HSE06 run on cubic ThCs2Cl6(111) surface (space group Fm-3m), slab thickness = 6.2 Å finished: calculated smallest direct gap = 6.737 eV
HISS+SOC run on MgBeZnTe3 (space group P3m1), (11-20) surface, 6.4 Å film finished: calculated smallest direct gap = 2.869 eV
r²SCAN+D3(BJ)-ATM+SOC run on monoclinic ScBr2I (space group C2/m) finished: calculated smallest direct gap = 2.867 eV
rVV10 run on monoclinic ordered In0.75Ga0.25Te0.5Se0.5 (space group Pm), nanosheet, 1L finished: calculated smallest direct gap = 1.058 eV
LDA run on cubic AlTl2NaF6(110) surface (space group Fm-3m), slab thickness = 11.7 Å finished: calculated smallest direct gap = 3.942 eV
HSE12s run on orthorhombic P2S3 (space group Pmn21), nanosheet, 3L finished: calculated smallest direct gap = 3.456 eV
HSE06 run on monoclinic CdCu2GeS3Te(010) surface (space group Cm), slab thickness = 15.8 Å finished: calculated smallest direct gap = 1.892 eV
HISS+SOC run on orthorhombic BiLuO3(100) surface (space group Pnma), slab thickness = 12.2 Å finished: calculated smallest direct gap = 3.719 eV
HSE12 run on tetragonal AgCl(100) surface (space group P42/mnm), slab thickness = 3.5 Å finished: calculated smallest direct gap = 3.705 eV; vs measured: bulk AgCl (Fm-3m): smallest direct gap = 5.1 eV (roughly, at an unstated temperature, from the absorption edge)
r²SCAN+D3(BJ) run on Ba2NbN3 (space group C2/c) finished: calculated smallest direct gap = 2.360 eV
HSE06 run on rhombohedral Al3InBAs5(11-20) surface (space group R3m), slab thickness = 3.9 Å finished: calculated smallest direct gap = 2.286 eV
sX-LDA run on Cs2SnHg2Te4 (space group C2/m), (010) surface, 9.4 Å film finished: calculated smallest direct gap = 1.121 eV